First-principles data

Within GGA-PBEsol, the (100) surface of monoclinic CoNi$_2$Si$_6$ (C2/m) (film thickness 3.8 Å) is found to have a surface energy of 1.66 J/m².
The (100) surface of tetragonal InAl$_2$P$_2$Sb (I$\bar{4}$m2) (film thickness 4.1 Å) was studied in HSE, where its calculated smallest direct gap equals 2.151 eV.
The (10$\bar{1}$0) surface of rhombohedral BaCu$_2$Al (R$\bar{3}$m) (film thickness 3.7 Å) was studied in GGA-PBEsol, where its surface energy equals 1.11 J/m².
tetragonal BaPtZn$_3$ (I4mm) was studied in PET-OMAD-S (machine-learned potential), where its shear modulus (Hill average) equals 19.89 GPa, its Young's modulus (Hill average) equals 53.85 GPa, its elastic constant C11 equals 90.40 GPa, its elastic constant C12 equals 34.58 GPa, its elastic constant C13 equals 54.70 GPa and its elastic constant C33 equals 86.09 GPa.
Within rVV10, the (010) surface of Li2S (Pnma) (3.8 Å film) (remark: doubtful: it includes the strain energy of another functional's geometry) is found to have a surface energy of 0.57 J/m².
Within HSE, a Ta substitutional on Nb (14-fold site) in tetragonal Nb$_8$N (P4$_2$/mnm) (substituted fraction x = 1/32) is found to have a density of states within about 0.4 eV of the Fermi level of 0.690 states/eV per atom.
Within HSE, the (010) surface of orthorhombic YNbN$_2$O (Pmc2$_1$) (film thickness 18.5 Å) is found to have a calculated smallest direct gap of 3.284 eV.
The (001) surface of orthorhombic ZnSiO$_3$ (Pnma) (film thickness 9.6 Å) was studied in HISS, where its ionization potential equals 8.50 eV.
An I substitutional on Se (site 2 of 5) in trigonal Hf$_5$S$_3$Se$_5$Te$_2$ (P3m1) (substituted fraction x = 1/15) was studied in optB88-vdW, where its density of states within about 0.4 eV of the Fermi level equals 0.238 states/eV per atom.
A Si substitutional on Se in tetradymite-type Bi$_2$Te$_2$Se (R$\bar{3}$m) (substituted fraction x = 1/7) was studied in MS1, where its calculated widest gap near the Fermi level equals 0.401 eV and its calculated gap between filled and empty levels equals 0.000 eV. Measurements on undoped Bi2Te2Se (kawazulite, rhombohedral tetradymite-type, R-3m) find a band gap of 0.3 eV (single crystal, 295 K, infrared reflectance with Kramers-Kronig analysis).
Within HSE12s, the (100) surface of tetragonal VFePtPd (I$\bar{4}$m2) (film thickness 3.8 Å) is found to have a calculated band gap of 0.00 eV.
The (110) surface of monoclinic Ca$_3$RhSn$_3$ (C2/m) (film thickness 8.4 Å) was studied in HSE, where its density of states within about 0.2 eV of the Fermi level equals 0.316 states/eV per atom.
N substituting for C in Y3AlC (Pm-3m) (1 in 8) was studied in r2SCAN+D3(BJ)-ATM, where its substitution energy equals -2.85 eV.
Within AM05, InAl4P5 (Cm) (remark: doubtful: it includes the strain energy of another functional's geometry) is found to have an energy of formation of -0.46 eV per atom.
Within vdW-DF3-opt1, trigonal CuMo$_7$N$_8$ (P3m1) (near configuration) (remark: doubtful: it includes the strain energy of another functional's geometry) is found to have an interaction energy of the pair (negative for attraction) of -0.347 eV.
A Sb substitutional on Te in tetragonal CsRbTe (P4/nmm) (substituted fraction x = 1/8) was studied in r²SCAN (remark: doubtful: the run may have ended in a false, metastable or unconverged electronic or spin state), where its substitution energy equals 2.72 eV.
Within HSE, the (010) surface of orthorhombic Fe$_5$Si (Cmmm) (film thickness 17.7 Å) (remark: doubtful: it includes the strain energy of another functional's geometry) is found to have a surface energy of 2.57 J/m².
Within r²SCAN, the (110) surface of RuCo2Al3 (P4/mmm) (4.1 Å film) is found to have a calculated band gap of 0.00 eV.
Within GGA-PBEsol, a Pt substitutional on Cu (next to 2 Al, 8 Cu and 2 Ni) in tetragonal NiCu$_6$Al (P4/mmm) (substituted fraction x = 1/24) is found to have a density of states within about 0.4 eV of the Fermi level of 0.381 states/eV per atom.
Within r²SCAN, a K substitutional on W in orthorhombic WAlO$_4$ (Cmmm) (substituted fraction x = 1/4) is found to have a lattice constant a of 6.416 Å, a lattice constant b of 6.581 Å, a lattice constant c of 3.017 Å, a mean distance from the doped site to its 6 nearest neighbours of 2.298 Å and a change in volume per atom of 7.238 %.
Hf3RhCu2Al3 (P31m) was studied in r²SCAN, where its density of states within about 0.4 eV of the Fermi level equals 0.567 states/eV per atom.
A neutral Ta-site vacancy (next to 8 Ta) in cubic Ta$_7$Mo (Im$\bar{3}$m) (supercell of 32 atoms) was studied in r²SCAN, where its mean outward shift of the defect site's first shell of neighbours equals -0.127 Å and its largest shift of a host atom equals 0.128 Å.
monoclinic Pb$_4$O$_2$SBr$_2$ (C2/m) was studied in mBEEF, where its mean electron mass equals 0.32 electron masses.
Within r2SCAN+D3(BJ)-ATM, the (10-10) surface of Y3PtZn3Si2 (P-62m) (17.6 Å film) is found to have a density of states within about 0.2 eV of the Fermi level of 0.384 states/eV per atom.
The (110) surface of cubic Cs$_2$KIrF$_6$ (Fm$\bar{3}$m) (film thickness 12.8 Å) was studied in r2SCAN+SOC, where its surface energy equals 0.40 J/m².
Within GGA-PBEsol, the (11$\bar{2}$0) surface of rhombohedral Nb$_2$GaC (R$\bar{3}$m) (film thickness 9.4 Å) is found to have a surface energy of 2.64 J/m².
Within GGA-PBEsol, triclinic Ba$_2$MnCrP$_4$O$_{14}$ (P1) is found to have a largest spin moment on one atom of 4.026 μB and an energy of mixing from BaCrP2O7 and BaMnP2O7 in the P-1 structure of 2.383 meV/atom.
Neutral H at an interstitial site in tetragonal TaSi$_2$C$_3$ (I$\bar{4}$m2) (30-atom cell, chemical potentials of the pure elements) was studied in PET-OMat-S (machine-learned potential), where its defect formation energy equals 0.48 eV.
Within GGA-PBEsol, monoclinic LaY$_2$Lu$_3$N$_6$ (C2/m) (remark: doubtful: the cell and its end members may not have kept one structure) is found to have an energy of mixing from LaY5N6 and LaLu5N6 in the C2/m structure of 7.981 meV/atom.
Within SG4, a Hf substitutional on Sc in cubic MgScNiCu (F$\bar{4}$3m) (substituted fraction x = 1/8) is found to have a substitution energy of 0.01 eV.
Within PET-OMat-S (machine-learned potential), an I substitutional on Se (3-fold site) in a sheet of Bi$_2$Sb$_2$Se$_3$Te$_3$ (substituted fraction x = 1/6) is found to have a substitution energy of 0.02 eV.
A N substitutional on O (site 4 of 4) in tetragonal Ba$_2$V$_5$O$_9$ (P4/mmm) (substituted fraction x = 1/18) was studied in GGA-PBEsol, where its substitution energy equals 2.88 eV.